We ran r2SCAN+rVV10 on Ba3In2Sn3 (Cmcm) and found that its volume per atom is 34.3 Å^3/atom. We ran r2SCAN on La₅Ru₃Ga₂ (I2₁3, no. 199) and found that its volume per atom is 24.3 Å^3/atom. When Pt₈Ga₇Sn₉ (F4̄3m, no. 216) (spin-unpolarized) is calculated with r2SCAN, the volume per atom is 20.3 Å^3/atom. When Hf₄TiN₅ (R3̄m, no. 166) is calculated with r2SCAN, the volume per atom is 11.2 Å^3/atom. When La₂Si (I4/mmm, no. 139) is calculated with r2SCAN, the volume per atom is 28.2 Å^3/atom. We ran r2SCANh on Er₂Ti₂O₇ pyrochlore and found that its volume per atom is 11.4 Å^3/atom. When ThAl₂ (P6₃/mmc, no. 194) is calculated with r2SCAN+rVV10, the volume per atom is 21.4 Å^3/atom. Measurements on ThAl2 (P6/mmm) find a volume of 23.13 Å³/atom (diffraction). We ran PBEsol on orthorhombic NiGe (Pnma, no. 62) and found that its volume per atom is 13.1 Å^3/atom. In experiments on it, the volume is 13.40 Å³/atom (diffraction). We ran r2SCAN+rVV10 on cubic ZrN (spin-unpolarized) and found that its volume per atom is 12.0 Å^3/atom. As measured, ZrN (Fm-3m) has a volume of 11.99 Å³/atom (diffraction). We ran r2SCAN on Mn₄Fe₂Ga₃ (P3̄m1, no. 164) and found that its volume per atom is 13.6 Å^3/atom. We ran r2SCAN on Hf2(CN2)N2 (P-3m1) and found that its volume per atom is 12.3 Å^3/atom. We ran r2SCAN+rVV10 on GdZnSi (P-6m2) and found that its volume per atom is 19.8 Å^3/atom. When Ca₄N₂S (Pnma, no. 62) is calculated with r2SCAN, the volume per atom is 18.6 Å^3/atom. When perovskite YVO₃ (Pnma, no. 62) is calculated with r2SCAN, the volume per atom is 11.2 Å^3/atom. Experimentally, YVO3 (Pnma) has a volume of 11.14 Å³/atom (diffraction). When SrNi₇C₃₂O₃₂ (R3, no. 146) (spin-unpolarized) is calculated with r2SCAN+rVV10, the volume per atom is 16.2 Å^3/atom. We ran r2SCAN on Zr48GeSi15 (P1) and found that its volume per atom is 20.7 Å^3/atom. When ScInS₃ (Fddd, no. 70) is calculated with r2SCAN+rVV10, the volume per atom is 21.8 Å^3/atom. When Zr₄PbC₃ (R3̄m, no. 166) is calculated with r2SCAN, the volume per atom is 15.9 Å^3/atom. When SrCo₂O₄ (Pmmn, no. 59) is calculated with r2SCAN, the volume per atom is 11.4 Å^3/atom. We ran r2SCAN on Ba4BiInO8 (Cmmm) and found that its volume per atom is 17.3 Å^3/atom. When Th2Pd2In (P4/mbm) is calculated with r2SCAN, the volume per atom is 24.0 Å^3/atom. We ran HSE06 on Ag₂CdSnSeS₃ (Cm, no. 8) and found that its volume per atom is 25.6 Å^3/atom. We ran PBE0 on Pb₈Ge₇VF₄₈ (P1̄, no. 2) and found that its volume per atom is 16.5 Å^3/atom. When NpPd8 (I4/mmm) is calculated with r2SCAN, the volume per atom is 16.0 Å^3/atom. We ran r2SCAN on MgSi₁₆O₃₂ (P2/m, no. 10) and found that its volume per atom is 16.9 Å^3/atom. We ran r2SCAN+rVV10 on PmAgSb₂ (P4/nmm, no. 129) and found that its volume per atom is 25.1 Å^3/atom. When TiNiGa (P6̄2m, no. 189) is calculated with r2SCAN, the volume per atom is 13.6 Å^3/atom. Experimentally, it has a volume of 14.08 Å³/atom (diffraction). We ran PBEsol on Sc₃RuC₄ (Immm, no. 71) and found that its volume per atom is 11.2 Å^3/atom. Experimentally, Sc3RuC4 (Immm) has a volume of 11.51 Å³/atom (293 K, diffraction). We ran HSE06+D3 on Cu2SnSeS2 (Cmc21) and found that its volume per atom is 20.4 Å^3/atom. We ran r2SCAN+U on Li3UO4 (I4/mmm) and found that its volume per atom is 10.5 Å^3/atom. When Ti₃Ag₂ (I4/mmm, no. 139) is calculated with r2SCAN, the volume per atom is 17.1 Å^3/atom. We ran HSE06 on Sr₃Ga₂O₆ (R3̄, no. 148) and found that its volume per atom is 16.2 Å^3/atom.